Computed values

compound  symmetry  case  functional  calculated E_gap [eV]  experiment
MnN  I4/mmm  +2% (001) biaxial strain, out-of-plane dimension fixed  DFT-PBEsol  0.00  -
RuSi  P21/c  using the FeSi cell parameters  SOGGA  0.00  unstrained RuSi (P213): band gap 0.31 eV (activated resistivity)
ordered Sr0.5Ca0.5PdAl3  Amm2  -  DFT-r2SCAN  0.00  -
alpha-quartz SiO2  P3221  +2.4% shear strain between [11-20] and [0001]  DFT-HSE06  7.64  unstrained SiO2 (quartz, P3121): band gap 9.0 eV (approximate)